Simulation summary

formula; space group; functional; theoretical bandgap [eV]; measured
Bi2MoO6; Fmm2; HSE06 hybrid DFT; 3.84; Bi2MoO6 (Pca21): band gap = 2.8 eV
rubidium chlorate; R3m; HSE06 hybrid DFT; 6.88; -
thorium oxycarbonate; Pmm2; HSE06 hybrid DFT; 5.55; -
ilmenite-type LiTaO3; R-3; HSE06 hybrid DFT; 6.07; LiTaO3 (R3c): band gap = 4.71 eV (UV absorption edge)